Dy2CoSi2 [C2/m, No. 12]; DFT-PBE; cell parameter a: 10.44 Å; cell length b: 4.131 Å; lattice constant c: 9.990 Å; cell angle beta (conventional cell): 119.3 deg; vs experimental value: a = 10.395, b = 4.134, c = 9.966 Å (on the paper's own axes)